Calculated properties

Crystal	Space group	Theory	Volume [Å^3/atom]	lab value
VIrAl2	Fm-3m	LDA	13	-
InSb3S6	Cmc21, No. 36	PET-OMat-S+D3(BJ) (machine-learned potential)	24	-
AgCu6 intermetallic	R-3, No. 148	PBEsol	12	-
Na8Mo2N4SO3	P1, No. 1	PET-MAD-S 1.6 (machine-learned potential)	16	-
Fe4Pt5Ni intermetallic	P4/mmm, No. 123	r2SCAN	14	-
MgYScPd3 intermetallic	I4/mmm, No. 139	MACE-MPA-0 (machine-learned potential)	19	-
MgCdAgCu intermetallic	F222, No. 22	r2SCAN	17	-
K2Sb2SSe3	P1, No. 1	HSE06	33	-
HfTiSiGeO8	Imm2, No. 44	HSE06	10	-
MoCS	Cmc21, No. 36	PBEsol	11	-
chalcopyrite MgSnAs2	-	HSE12	27	-
La3Rh2NiSn3 intermetallic	P-62m, No. 189	PBEsol	22	-
Ge2SnF8	C2/m	vdW-DF-cx	15	-
Mg4AsSe2I	I-4, No. 82	r2SCAN	29	-
rubidium copper hydride RbCuH2	Fd-3m, No. 227	PBEsol	14	-
barium strontium tantalum oxide Ba3SrTa2O9	P-3m1, No. 164	LDA	15	Ba3SrTa2O9 (P63/mmc): volume = 16.34 Å³/atom (diffraction)
LiAgIn4Se6I2	P1, No. 1	PET-MAD-S 1.6 (machine-learned potential)	31	-
Nb2TaV2Al	C2/m	r2SCAN	16	-
Cs2Cu2CrTe4	C2/m	SevenNet-0 (machine-learned potential)	31	-
sodium beryllium phosphide NaBeP	P63/mmc, No. 194	HSE06	17	-
Mg2CdY3Cu3 intermetallic	Amm2, No. 38	OFR2	21	-
Au5Zn2Al2 intermetallic	C2/m, No. 12	PBEsol	16	-
Al4N2PSb	Amm2, No. 38	PBEsol	16	-
TaWMo2 intermetallic	Immm, No. 71	PET-OMAD-S (machine-learned potential)	16	-